Computed values

According to PET-OMAD-S (machine-learned potential), ordered Mg₀.₅Zn₀.₅O (P3m1) (ε_biax = +3.6% in the (0001) plane) has a volume of 12.0 Å³ per atom.
At the PET-OMat-S (machine-learned potential) level, Pb₃WO₅BrCl (Cmcm) (ε_biax = -3% in the (010) plane) shows a volume of 19.6 Å³ per atom.
At the PBE+U level, the Ca-Gd-Al compound Ca₁₂GdAl₁₄ (C2/m) shows a volume of 25.7 Å³ per atom.
At the DFT (PBE) level, barium bismuth iridium oxide (Ba₂BiIrO₆) (Fm-3m) shows a volume of 16.0 Å³ per atom.
According to DFT (PBE), Ti₃VSi₂Ge₂ (Pmmm) (pressure: 4 GPa) has a volume of 14.6 Å³ per atom.
At the rigid-ion Morse (force field) level, calcium zirconium tin oxide (Ca₃ZrSn₂O₉) (Cmmm) shows a volume of 13.3 Å³ per atom.
According to DFT (PBEsol), ordered PtNiGe₀.₇₅Si₁.₂₅ (Pm) has a volume of 13.9 Å³ per atom.
At the GFN1-xTB (tight binding) level, ordered W₀.₅Mo₀.₅S₀.₅Se₁.₅ (P3m1) shows a volume of 18.7 Å³ per atom.
According to MACE-MPA-0+D3(BJ) (machine-learned potential), Pb2TiSnO6 (P4/mmm) (at 4 GPa) has a volume of 12.7 Å³ per atom.
According to EAM (force field), the Al-Cu compound AlCu (Pm-3m) (relaxed from P4/mmm) has a volume of 11.5 Å³ per atom. When AlCu (C2/m) is measured, the volume is 14.03 Å³/atom (diffraction).
At the DFT (PBE) level, tantalum tungsten molybdenum phosphide (TaWMoP₃) (P3m1) shows a volume of 15.0 Å³ per atom.
According to PET-OMat-S (machine-learned potential), ordered FeSe₀.₅Te₀.₅ (P-3m1) has a volume of 17.7 Å³ per atom.
At the DFT (PBEsol) level, the Ni-Ag-Sn compound Ni₃Ag₃Sn₂ (Pmm2) (ε_biax = -1% in the (010) plane) shows a volume of 15.1 Å³ per atom.
At the RPBE level, InBAl2N4 (P-42m) shows a volume of 10.6 Å³ per atom.
According to r2SCAN+D4, magnesium iodide (MgI₂) (R-3m) has a volume of 34.9 Å³ per atom. In the lab, MgI2 (P-3m1) shows a volume of 34.18 Å³/atom (150 K, diffraction).
According to DFT (PBEsol), lead hafnium oxide (PbHfO₃) (P4mm) has a volume of 14.0 Å³ per atom. When PbHfO3 (Pbam) is measured, the volume is 14.12 Å³/atom (diffraction).
According to DFT (PBE), the Mn-Fe-Co compound MnFe₆Co (P4/mmm) (ε_biax = -1.5% in the (001) plane) has a volume of 11.2 Å³ per atom.
According to DFT-LDA, AlBSb2 (P-3m1) has a volume of 21.9 Å³ per atom.
According to DFT (PBEsol), C₅Si (P3m1) (ε_biax = -1.5% in the (0001) plane) has a volume of 7.0 Å³ per atom.
At the DFT (PBE) level, TiSiO₄ (I4₁md) shows a volume of 9.3 Å³ per atom.
According to rSCAN, B20 CoSi (P213) has a volume of 10.6 Å³ per atom.
At the r2SCAN meta-GGA level, Ag₅PS₄Cl₂ (Amm2) shows a volume of 21.5 Å³ per atom. Experimentally, Ag5PS4Cl2 (Amm2) has a volume of 21.53 Å³/atom (diffraction).
At the PET-OMat-S (machine-learned potential) level, TaSiC2 (Pm) shows a volume of 12.4 Å³ per atom.
At the DFT (PBEsol) level, Ga₃AsP₂O₁₂ (C2) (ε_biax = +0.8% in the (100) plane) shows a volume of 13.4 Å³ per atom.
According to MS2, tetragonal WSi₂ (I4/mmm) has a volume of 13.3 Å³ per atom. When it is measured, the volume is 13.48 Å³/atom (diffraction).
At the RPBE level, nickel indium antimonide (Ni₂InSb) (Pmn2₁) (-1.5% strain applied along the [001] axis) shows a volume of 17.4 Å³ per atom.
At the DFT-LDA level, PtMn (P4/mmm) (remark: not the ground state; doubtful: it relaxed to a cell whose proportions differ from the given one's by over 8%) shows a volume of 12.8 Å³ per atom. Experiment gives it a volume of 14.66 Å³/atom (diffraction).
At the PET-OMAD-S (machine-learned potential) level, ordered Hf₀.₂₅Zr₀.₅Ti₀.₂₅N (Imma) (Imma ordered phase, 62% dissimilar pairs) shows a volume of 11.1 Å³ per atom.
According to SevenNet-0 (machine-learned potential), In2Au2O3S3 (C2) (-2% biaxial strain in the (100) plane) has a volume of 19.0 Å³ per atom.
At the PET-OMat-S (machine-learned potential) level, lanthanum silver vanadium oxide (LaAgV₂O₆) (P4/mmm) (pressure: 4 GPa) shows a volume of 11.5 Å³ per atom.
According to DFT (PBEsol), ordered Sr₀.₅Ca₀.₅TiO₃ (I-42m) (ε_biax = -4.5% in the (001) plane) has a volume of 10.8 Å³ per atom.
At the SevenNet-l3i5 (machine-learned potential) level, ScBN₂ (P3m1) shows a volume of 10.1 Å³ per atom.